Within optB86b-vdW, sodium hydrogen selenide [P21/m, #11] (strained +2.25% in shear between [001] and [010]) is found to have a hole conductivity effective mass (directional harmonic mean) of 0.657 mₑ.

Within GGA-PBEsol, RbCaClBr2 [Cmcm, #63] is found to have a lowest Γ-point phonon frequency excluding acoustic modes (imaginary reported as negative) of 40.92 cm⁻¹.

Within WC+U, FrCrS2 [R-3m, #166] (parallel magnetic moments) is found to have a magnetization M of 0.75 μB/atom.

In experiments on ZnIn2Se4 (I-4), the volume is 26.60 Å³/atom (diffraction). Within vdW-DF2, zinc indium selenide [R3m, #160] is found to have a mean atomic volume of 30.1 Å³ per atom.